rhombohedral NiGeO₃ (R3̄) / HSE06 hybrid DFT / V/N 9.6 Å3/atom
NbRuCu (I4mm), (110) surface, 6.8 Å film / HISS / vacuum work function 4.66 eV
CaAg₂In, (101̄0)-oriented film, ~8 Å thick, indexed on the ordered crystal's axes / HISS / vacuum work function 3.37 eV
CN (Pnnm), (010) surface, 7.9 Å film / r2SCAN+D3(BJ) (remark: doubtful) / vacuum work function 4.36 eV
wurtz-kesterite Li₂ZnSnS₄ / HISS / theoretical widest gap in the density of states around EF 4.045 eV / theoretical gap between the highest occupied and lowest unoccupied levels 4.045 eV [experiment: band gap 2.87 eV (powder, diffuse reflectance)]
tetragonal Pt₂AuCu₅ (I4/mmm), neutral Pt vacancy, calculated in a cell of 32 atoms / HSE06 hybrid DFT / DOS within ~0.4 eV of EF 0.238 states/eV per atom
orpiment (As₂S₃), Br on the S site (site 1 of 3), 4.17% Br substitution / r2SCAN+D3(BJ) / lattice constant a 4.185 Å / b-axis length 9.693 Å / c 12.26 Å / ⟨dNN⟩ (dopant site, 2-fold coordination) 2.780 Å / change in average atomic volume -0.584 %
tetragonal ZrO₂, Gd on the Zr site, substitution level 1/8 / r2SCAN meta-GGA (remark: doubtful: it includes the strain energy of another functional's geometry) / substitutional energy 2.86 eV
monoclinic CaIn₃Bi₂ (C2/c), (001) slab, film thickness 13.4 Å / HSE06 hybrid DFT (remark: doubtful: it includes the strain energy of another functional's geometry) / E_surf 0.36 J/m^2
D022 TaAl3 (I4/mmm) / vdW-DF3-opt1 / DOS within ~0.4 eV of EF 0.192 states/eV per atom
cubic Mo₆PtGa (Pm3̄) / BEEF-vdW / V/N 15.6 Å3/atom
monoclinic RbAg₂PS₂Se₂ (C2), Pb on the Ag site, substitution level 1/8 / HSE06 hybrid DFT (remark: doubtful: it includes the strain energy of another functional's geometry) / substitutional energy 0.93 eV
CaSb (P63/mmc), neutral Sb vacancy, 32-atom cell, Sb-rich / DFT-LDA (remark: doubtful: it includes the strain energy of another functional's geometry) / formation enthalpy 0.90 eV
monoclinic MgGaAlS₃Se (Cm) / WC / median optical transition energy E_med 6.005 eV
HfTi3Cu2 (P4mm), (110) surface, 4.2 Å film / r2SCAN meta-GGA / DOS within ~0.2 eV of EF 1.586 states/eV per atom
orthorhombic IrCo₅Al₂ (Amm2) / r2SCAN+rVV10 / DOS within ~0.4 eV of EF 0.884 states/eV per atom / spin polarization near the Fermi level -69.04 % / highest spin moment of any atom 1.806 Bohr magnetons
La4IrRh3Au2 (Cm) / r2SCAN meta-GGA / S-wave velocity of the polycrystalline material 1.355 km/s / Debye temperature from elastic constants 159.8 K
Sc2NiGa (P4/mmm), (110) surface, 6.8 Å film / HISS / theoretical energy gap 0.00 eV
orthorhombic NbPtSi (Pnma), (010) slab, film thickness 7.6 Å / r2SCAN meta-GGA / E_surf 2.45 J/m^2
tetragonal AgHg₂TlS₄ (I4̄2m) / HSE06 hybrid DFT / theoretical widest gap in the density of states around EF 0.440 eV / theoretical gap between the highest occupied and lowest unoccupied levels 0.440 eV
tetragonal Ta₅W₄Pd (P4/mmm), (101) slab, film thickness 12.7 Å / EAM (force field) / E_surf 2.49 J/m^2
orthorhombic HfNb₂TiO₈ (Cmm2) / DFT (PBEsol) (remark: without LO-TO splitting) / ω_max(Γ) 679 cm^-1
RhAu2Bi4 (C2/m), neutral Rh-on-Au antisite (next to 2 Au and 6 Bi), 28-atom cell / r2SCAN meta-GGA / average outward displacement of the defect's nearest neighbors -0.139 Å / maximum atomic displacement in the host lattice 0.278 Å
K2NiF4-type Ba₂SnO₄ / DFT (PBEsol) / V/N 16.2 Å3/atom [experiment: volume 16.17 Å³/atom (diffraction)]
tetragonal YSc₄ (I4/m), (110) slab, film thickness 20.7 Å / r2SCAN meta-GGA / nearest-neighbor distance averaged over all atoms 3.234 Å / distance between the top and bottom atomic planes of the slab 19.73 Å / shortest nearest-neighbor distance 3.121 Å
tetragonal SrO₂ (I4/mmm) / DD-r2SCANH / theoretical energy gap 6.37 eV
Ba2MgAu (R3m), (11-20) surface, 19.0 Å film / SCAN+rVV10 (remark: doubtful: it includes the strain energy of another functional's geometry) / E_surf 0.54 J/m^2
tetragonal RuCo₂NiAl₄ (P4/mmm), neutral Al vacancy, calculated in a cell of 32 atoms / DFT-LDA (remark: doubtful: the average over energy may be far from the value at the Fermi level itself, and can even change the other way) / DOS within ~0.4 eV of EF 0.583 states/eV per atom
tetragonal Sr₃Ca₄Zn (P4/mmm), (110) slab, film thickness 13.7 Å / PET-MAD-S 1.6 (machine-learned potential) / E_surf 0.45 J/m^2
TiV4Mo3 (P4/mmm) / HSE06 hybrid DFT / DOS within ~0.4 eV of EF 0.967 states/eV per atom
monoclinic CdZn₃S₃Te (Cm), (010) slab, film thickness 4.0 Å / HSE06 hybrid DFT / electron affinity 2.88 eV
tetragonal Hf₂Rh₂In (P4/mbm), (101) slab, film thickness 10.3 Å / r2SCAN meta-GGA (remark: doubtful) / DOS within ~0.2 eV of EF 0.602 states/eV per atom